First-principles data

r2SCAN+rVV10 predicts that cubic antiperovskite Mg₃SbN has a net spin moment of 0.0 μB per atom.

r²SCAN predicts that AgCd₂AlO₄ (space group I-42m, No. 121) has a V/N of 14 A^3/atom.

r²SCAN predicts that PbIr₂O₆ (space group P-31m, No. 162) has a V/N of 14 A^3/atom.

r²SCAN gives the (101) surface of white tin (Sn) a surface energy per unit area of 0.5 J/m². Experimentally, Sn (I41/amd) has a mean surface energy of 0.685 J/m² (at the melting point).

linear response in r2SCAN gives Mo2BeB (space group Amm2) an EPC constant λ calculated with r2SCAN of 0.46.

r²SCAN gives BiMg₂O₄ (space group C2/m, No. 12) a bulk elastic modulus of 116 GPa.

the bands' velocities (r2SCAN, with PBEsol's spin-orbit correction) predicts that Y₂IrGe (space group P2₁/m, No. 11) has a bare plasma frequency from the r2SCAN functional, after any correction for spin-orbit effects of 2.52 eV.

r²SCAN predicts that the (101) surface of SmSbS (space group P4/nmm, No. 129) (remark: 4f levels left out) has an ionization potential (IP) of 4.9 eV.

r2SCAN+rVV10 gives SrLa₂Se₄ (space group I-42d, No. 122) a Fröhlich coupling constant for electrons of 1.51, a binding energy of the large electron polaron of 37.7 meV, an effective mass of the large electron polaron of 0.805 m₀, a ⟨ħω_LO⟩ of 25 meV and a static dielectric constant used in the polaron calculation of 18.7.

r²SCAN gives CaRhP (space group P2₁3, No. 198) a V/N of 20 A^3/atom.

vdW-DF-cx gives B1 ZrN a V/N of 12 A^3/atom. When it is measured, the volume is 11.99 Å³/atom (diffraction).

r²SCAN gives the (001) surface of VO₂ (space group C2, No. 5) a WF of 5.1 eV. In experiments on VO2 (P21/c), the work function is 4.81 eV.